TlSbSe2 in Pm was studied in r²SCAN+rVV10, where its average volume per atom equals 29.3 A^3/atom. As measured, TlSbSe2 (Cmmm) has a volume of 28.21 Å³/atom (diffraction).

Within a learned potential, on a structure that the potential relaxed and DFT didn't, Ti4N5 in I4/m is found to have a volume of the MLFF-optimized structure without DFT optimization of 10.06 A^3/atom, a MLFF formation energy E_form of the MLFF-optimised structure without DFT re-optimisation of -1.518 eV per atom and an energy relative to competing phases from a machine-learning potential, on a geometry optimized with the potential but not with DFT of 83 meV atom⁻¹.

Within r²SCAN+rVV10, La2Bi in I4/mmm is found to have a ΔHf of -0.93 eV per atom.

RbCaCoH6 in F-43m was studied in DFT-HSE06, where its calculated energy band gap equals 4.28 eV.